Simulation summary

Compound  Symmetry  Case  lab value  Theory  Result
monoclinic ScC3N5  #14  -  -  r²SCAN+rVV10  density 2.93 g/cm³; energy above competing phases 42 meV/atom; cohesive energy 6.22 eV/atom
orthorhombic CsTaSeS2  #36  -  -  hybrid DFT (HSE06)  computed band gap 0.80 eV
cubic AuZn intermetallic  #198  -  AuZn (Pm-3m): volume 15.58 Å³/atom (diffraction)  DFT (r2SCAN)  volume 15.9 Å³/atom
tetragonal yttrium cobalt aluminum boride (YCo2Al2B)  #123  -  -  DFT (r2SCAN)  shear modulus 96 GPa; Young's modulus 233 GPa
trigonal lithium silver selenide (LiAg3Se2)  #164  -  -  HSE06 with spin-orbit coupling  distance between the Fermi level and the nearest Weyl or Dirac point by HSE06 0.02 eV; separation of the Weyl points nearest the Fermi level by HSE06 0.00 Å⁻¹; least gap on a sphere around the nearest Weyl or Dirac point by HSE06 0.144 eV; log10 of the conduction electrons per cm³ at 300 K by HSE06 18.6
Ca3Ru  R-3m  -  -  DFT (r2SCAN)  volume 36.1 Å³/atom
In2RuO6  P21212  -  -  DFT (r2SCAN)  largest atomic moment 1.08 μB; magnetisation 0.21 T; size of the spin polarisation at Fermi level 100 %; lead of parallel spins over the best other order 4 meV per magnetic atom
o'-P2O5  #62  -  density 2.89 g/cm³ (O′ (orthorhombic)); P4O10 (amorphous): cohesive energy 1626.8 kcal/mol (atomization enthalpy at 298 K, thermochemical enthalpies)  r²SCAN+rVV10  density 2.98 g/cm³; energy above competing phases -256 meV/atom; cohesive energy 5.21 eV/atom
Fe2O2(OH)2·H2O  P21  -  -  r²SCAN+U+rVV10  volume 7.7 Å³/atom
tetragonal chromium titanium nitride (CrTiN)  #129  -  -  DFT (r2SCAN)  net moment 0.00 μB/atom
YCo2Cu2Al  Cmmm  -  -  DFT-PBEsol  volume 14.1 Å³/atom
Sc5Pt2Sb  I4/mcm  no spin  -  DFT (r2SCAN)  shear modulus 25.6 GPa; Young's modulus 70.1 GPa